MoZn₃ (#194) by r²SCAN → density of states at the Fermi level 0.16 per eV per atom
K₄Na₂Si₆O₁₅ (#15) by r²SCAN → mean atomic volume 15.0 Å^3/atom; vs experimental value: volume 14.72 Å³/atom (150 K, diffraction)
CsNaNiH₆ (#149) by r²SCAN → splitting of the top two valence bands 0.00 eV
Ni₇Ir (#225) by r²SCAN → free-carrier plasma frequency 5.29 eV, root-mean-square Fermi velocity 3.03 ×10⁵ m/s, ρ·λ 6.57 ×10⁻¹⁶ Ω m², transport spin polarisation 11 %
BaZn₂Sn₂O₇ (#139) by r²SCAN → incompressibility 163 GPa
C7H14BrNO (P-1) by r2SCAN+rVV10 → splitting of the top two valence bands 0.00 eV
Na₃BiSiO₄(CO₃) (#11) by HSE06 → calculated minimum direct energy gap 4.69 eV, calculated energy gap including spin-orbit interaction 3.93 eV, calculated lowest direct energy gap with spin–orbit effects 3.94 eV
Sr₄InGe (#15) by r²SCAN → distance between the nearest strontium and germanium atoms 3.24 Å, distance between the nearest strontium and indium atoms 3.53 Å
Ni14PtGe (Amm2) by r²SCAN → Fermi-level density of states g(E_F) in the presence of SOC 1.05 per eV per atom
Rb₂ZnSn (#63) by r²SCAN → Rb 4p orbital occupancy per atom 6.0, barycentre of the filled part of the Rb 4p band referenced to the valence band edge E_v -12.68 eV, Zn 3d orbital occupancy per atom 10, barycentre of the filled part of the Zn 3d band referenced to the valence band edge E_v -7.14 eV, Sn 5s orbital occupancy per atom 1.7, barycentre of the filled part of the Sn 5s band referenced to the valence band edge E_v -6.51 eV
RbCeZn₂Cl₈ (#148) by r2SCAN+U → distance between the nearest zinc and chlorine atoms 2.18 Å, distance between the nearest cerium and chlorine atoms 2.78 Å, distance between the nearest rubidium and chlorine atoms 3.72 Å
BaCaZnSe₃ (#63) by HSE06 → calculated minimum direct energy gap 2.89 eV, calculated energy gap including spin-orbit interaction 2.55 eV, calculated lowest direct energy gap with spin–orbit effects 2.84 eV